First-principles data

Calculations on neutral antisite scandium on the indium sublattice (site 2 of 2) in monoclinic Al4In3ScN8 (space group C2) (supercell of 32 atoms) with HSE06 yield a calculated widest gap near the Fermi level of 3.356 eV and a calculated gap between filled and empty levels of 3.356 eV.

With PBEsol, we obtain for the (010) surface of orthorhombic Ta3O7F (space group Cmmm) (16.0-Å-thick slab) a surface energy of 1.26 J/m².

With HSE06+D3(BJ), we obtain for a substitutional bismuth impurity at the niobium site (6-fold site) in monoclinic W2Nb2S7Te (space group Cm) (1 in every 8 substituted) (remark: doubtful: the cells may differ in a second way, such as a distortion that only some of them made, so their differences needn't come from the stated change) a density of states within about 0.4 eV of the Fermi level of 0.220 states/eV per atom.

Calculations on Sb substituting for Sn in HfSnO4 (space group Cmmm) (1 in 8) with HSE06 yield a calculated widest gap near the Fermi level of 3.245 eV and a calculated gap between filled and empty levels of 0.000 eV.

Calculations on a sheet of MgTeMoO6 (space group P21212) (1 layer) with rVV10 yield an electron affinity of 5.05 eV.

With PBEsol, we obtain for monoclinic V5MnB8 (space group C2) a density of states within about 0.4 eV of the Fermi level of 0.473 states/eV per atom, a spin polarisation near the Fermi level of 8.39 %, a largest spin moment on one atom of 0.985 μB and an energy of mixing from Mn3B4 and V3B4 in the Immm structure of -0.973 meV/atom.

With MGGAC, we obtain for the (001) surface of tetragonal Al8Au (space group I4/mmm) (6.0-Å-thick slab) a work function of 4.77 eV.

With rVV10, we obtain for neutral antisite selenium on the sulfur sublattice (site 2 of 6) in monoclinic VMo3S6Se2 (space group Pm) (24-atom supercell, referenced to the pure elements) a formation energy of 0.60 eV.

With r²SCAN, we obtain for a substitutional manganese impurity at the nickel site in tetragonal NiV7 (space group I4/mmm) (1 in every 4 substituted) a substitution energy of -0.01 eV.

Calculations on a 2D sheet of monoclinic VZr2Te6 (space group C2/m) (2 monolayers) with r2SCAN+D3(BJ) yield a cleavage energy of 0.42 J/m².

With PBEsol, we obtain for the (010) surface of monoclinic Al3Mn2Si2 (space group Cm) (4.5-Å-thick slab) (remark: doubtful) a net magnetic moment of 0.45 μB per atom.

Calculations on monoclinic Ga2In2BAs5 (space group Cm) with PBEsol yield a lowest optical phonon at the zone centre (negative if imaginary) of 43.17 cm⁻¹.

Calculations on the (10-10) surface of 3R-CuYO2 (6.1-Å-thick slab) with LDA (remark: doubtful: it includes the strain energy of another functional's geometry) yield a surface energy of 1.80 J/m².

Calculations on a substitutional gallium impurity at the germanium site (site 5 of 5) in triclinic Sn3Ge5SeTe7 (space group P1) (1 in every 10 substituted) with r²SCAN yield a substitution energy of -0.29 eV.

With r²SCAN, we obtain for rhombohedral K4CdCl6 (tetrapotassium cadmium hexachloride) (space group R-3c) a lattice constant a of 12.12 Å and a lattice constant c of 14.93 Å. Experiment gives it a = 12.06, c = 14.77 Å (diffraction).

Calculations on HgIn4Sb4Se (space group Cm) with optPBE-vdW yield a calculated band gap of 0.00 eV.